Computed values

α-elemental tin; GGA-PBE; lattice constant a: 6.645 Å; theoretical density: 5.375 g cm⁻³; ⟨dNN⟩: 2.877 Å; shortest distance between non-H atoms: 2.877 Å; vs experiment: a = 6.491 Å (α, diamond, 298 K), density 5.75 g/cm³ (grey tin, 293 K)
scandium orthoaluminate (space group R3c), Pb atom occupying an Al lattice site, 12.5% Pb; GGA-PBEsol; lattice constant a: 5.149 Å; unit-cell edge length c: 13.55 Å; average bond length at the dopant site (6 nearest neighbors): 2.262 Å; relative variation of the volume per atom: 5.743 %
B4AlSb5 (space group Cm); GGA-PBE; lattice constant a: 6.696 Å; cell length b: 19.44 Å; unit-cell edge length c: 3.844 Å
B2 BeCo; GGA-PBEsol; lattice constant a: 2.566 Å; theoretical density: 6.680 g cm⁻³; ⟨dNN⟩: 2.222 Å; minimum interatomic distance: 2.222 Å; vs experiment: a = 2.606 Å (CsCl type), density 6.307 g/cm³ (X-ray density)
Al2B3N5 (space group C2); GGA-PBEsol; lattice constant a: 8.593 Å; cell length b: 3.960 Å; unit-cell edge length c: 6.078 Å; theoretical density: 3.445 g cm⁻³; ⟨dNN⟩: 1.641 Å; conventional unit cell angle β: 133.2 degrees
TiCd (space group P4/nmm); GGA-PBEsol; lattice constant a: 2.864 Å; unit-cell edge length c: 8.865 Å; vs experiment: a = 2.904, c = 8.954 Å (X-ray powder photographs)
InGa5As6 (space group Pm), Ge atom occupying an As lattice site (site 2 of 6), 1 in 24; GGA-PBEsol; lattice constant a: 7.021 Å; cell length b: 4.048 Å; unit-cell edge length c: 9.928 Å; average bond length at the dopant site (4 nearest neighbors): 2.422 Å; relative variation of the volume per atom: 0.016 %
TaAl (space group R-3m); GGA-PBE; lattice constant a: 2.922 Å; unit-cell edge length c: 14.08 Å; theoretical density: 9.950 g cm⁻³; ⟨dNN⟩: 2.890 Å; minimum interatomic distance: 2.890 Å